Computed values

| crystal | symmetry | case | measured | method | volume [Å³/atom] |
|---|---|---|---|---|---|
| La4Se3O4 | Amm2 | -1.6% biaxial strain in the (010) plane | unstrained La4Se3O4 (Amm2): volume 21.19 Å³/atom (diffraction) | DFT (r2SCAN) | 21 |
| orthorhombic YLuZrP$_{3}$ | Cmcm | - | - | PET-OMat-S (machine-learned potential) | 21 |
| monoclinic Y$_{2}$Se$_{3}$ | C2/m | -1.5% biaxial strain in the (001) plane | - | hybrid DFT (HSE06) | 28 |
| tetragonal MgSc$_{2}$GeN$_{4}$ | I$\bar{4}$2m | - | - | r2SCAN+D3(BJ) | 13 |
| monoclinic SrTaP$_{2}$O$_{8}$ | C2/m | -1% biaxial strain in the (001) plane | - | PET-OMAD-S (machine-learned potential) | 13 |
| monoclinic GaIn$_{2}$BP$_{4}$ | Pm | - | - | PET-OMat-S (machine-learned potential) | 21 |
| tetragonal TaZnAl$_{2}$ | I4/mmm | - | - | SevenNet-l3i5 (machine-learned potential) | 16 |
| rhombohedral Li$_{3}$MoO$_{3}$F$_{3}$ | R3 | - | - | MACE-MPA-0 (machine-learned potential) | 11 |
| TaPd | P4/nmm | -3% biaxial strain in the (001) plane | - | hybrid DFT (HSE06) | 16 |
| monoclinic Y$_{2}$C$_{3}$N$_{6}$ | C2/m | - | - | WC | 13 |
| trigonal AlB$_{2}$N$_{3}$ | P3m1 | -0.5% uniaxial strain along [11-20] | - | DFT (PBEsol) | 7 |
| rhombohedral RhCu | R$\bar{3}$m | - | - | MS2 | 13 |
| tetragonal InTaO$_{4}$ | I4$_{1}$md | - | InTaO4 (P2/c): volume 11.98 Å³/atom (diffraction) | DFT (PBEsol) | 12 |
| Sc4NS3 | Cmmm | - | - | hybrid DFT (HSE06) | 16 |
| monoclinic Ti$_{4}$PAsBiSb | P2/m | -3% biaxial strain in the (001) plane | - | hybrid DFT (HSE06) | 18 |
| tetragonal ordered Mg$_{0.25}$Zn$_{0.75}$ZrRh | I4mm | -0.8% uniaxial strain along [001] | - | DFT (r2SCAN) | 17 |